formula; space group; system; functional; remark; result; experiment
MgTa2O6; C2/m; -; GGA-PBEsol; doubtful: the cells may differ in a second way, such as a distortion that only some of them made, so their differences needn't come from the stated change; one-third of the trace of the high-frequency dielectric tensor 4.161; -
cubic intermetallic Ta3In; Pm-3n; under 6 GPa pressure; r2SCAN+SOC; -; mean density of states in a window of roughly ±0.2 eV centred on EF 1.372 states/eV per atom; -
tetragonal Hf3TaC2N2; P4/mmm; -; GGA-PBEsol; -; "mean density of states in a window of roughly ±0.2 eV centred on EF 0.285 states/eV per atom; VRH shear modulus G 195.0 GPa; Hill-averaged Young's modulus 477.2 GPa; elastic stiffness coefficient c11 540.3 GPa; elastic stiffness coefficient c12 224.8 GPa; elastic stiffness coefficient c13 110.1 GPa"; -
tetragonal intermetallic Al4NiZn3; P4/mmm; -; SevenNet-l3i5 (machine-learned potential); -; formation energy per atom -0.2 eV per atom; -
SrCaPd2Zn; Imm2; -; DFT-LDA; -; mean density of states in a window of roughly ±0.2 eV centred on EF 0.417 states/eV per atom; -
tetragonal PtPdNi2Si2 (platinum palladium nickel silicide); P4mm; uniaxially strained by -0.8% along [001]; GGA-PBEsol; -; volume per atom 12 Å³ per atom; -
hexagonal CdZnSe2 (cadmium zinc selenide); P63mc; fixed HgZnSe2 cell; HSE; -; calculated lowest direct bandgap 1.671 eV; unstrained CdZnSe2 (alloy, F-43m): band gap = 2.1 eV (experimental value quoted from Adachi's 2009 compilation)
tetragonal Y2IrSi2 (yttrium iridium silicide); P4/mbm; -; r²SCAN; -; volume per atom 19 Å³ per atom; -
NaSr2AcTe4; P2/m; -; MACE-MPA-0 (machine-learned potential); -; bulk modulus K 32 GPa; -
cubic MgY3O (magnesium yttrium oxide); Pm-3m; -; MACE-MPA-0 (machine-learned potential); without LO-TO splitting; top zone-centre optical mode 328 1/cm; -
TiAs2O6H2; P-3; on the lattice of TiAs2O6F2; SCAN0; -; calculated lowest direct bandgap 5.736 eV; -
tetragonal Cs2K2OBr2; I4/mmm; -; r²SCAN; -; conduction-band effective mass 0.40 mₑ; -